Computed values

formula & symmetry & method & result & lab value \\
\hline
rhombohedral Ag$_{6}$(TeO$_{6}$)(O$_{2}$) & R-3, rhombohedral & HSE06 & calculated minimum direct band gap 0.71 eV & - \\
Lu2Si2O7 & Fd-3m & HSE06 & calculated minimum direct band gap 7.17 eV & Lu2Si2O7 (C2/m): optical gap = 7.15 eV (10 K, exciton peak in synchrotron VUV luminescence excitation) \\
trigonal In$_{10}$Ga$_{4}$Se$_{21}$ & P31c, trigonal & HSE06 & calculated minimum direct band gap 1.37 eV & - \\
orthorhombic AgV$_{2}$O$_{6}$ & Pbcn, orthorhombic & r2SCAN+U & calculated minimum direct band gap 0.61 eV & - \\
rhombohedral AlSiS$_{3}$ & R-3, rhombohedral & HSE06 & calculated minimum direct band gap 3.45 eV & - \\
triclinic Al$_{2}$O$_{2}$(TeO$_{3}$) & P-1, triclinic & HSE06 & calculated minimum direct band gap 4.45 eV & - \\
tetragonal AgMg$_{2}$AlTe$_{4}$ & I-42m, tetragonal & HSE06 & calculated minimum direct band gap 2.68 eV; calculated E$_{g}$ (with SOC) 2.45 eV & - \\
tetragonal SiO$_{2}$ & I4/m, tetragonal & HSE06 & calculated minimum direct band gap 7.32 eV & SiO2 (P42/mnm): optical gap = 8.75 eV (single crystal, 290 K, optical absorption threshold) \\
chalcopyrite InAlAs2 & I-42d & HSE06 & calculated minimum direct band gap 1.57 eV; calculated E$_{g}$ (with SOC) 1.47 eV & - \\
rhombohedral Cs$_{10}$LaIr$_{9}$O$_{30}$ & R-3m, rhombohedral & HSE06 & calculated minimum direct band gap 1.08 eV & - \\
triclinic Mn$_{2}$TiO$_{5}$ & P-1, triclinic & HSE06 & calculated minimum direct band gap 2.75 eV; density ρ 4.63 g/cc; energy above the convex hull of competing phases 21 meV per atom & - \\
β-GaAlO$_{3}$ & - & HSE06 & calculated minimum direct band gap 5.26 eV & GaAlO3 (alloy, R-3c): band gap = 6.45 eV (film, XPS energy-loss onset) \\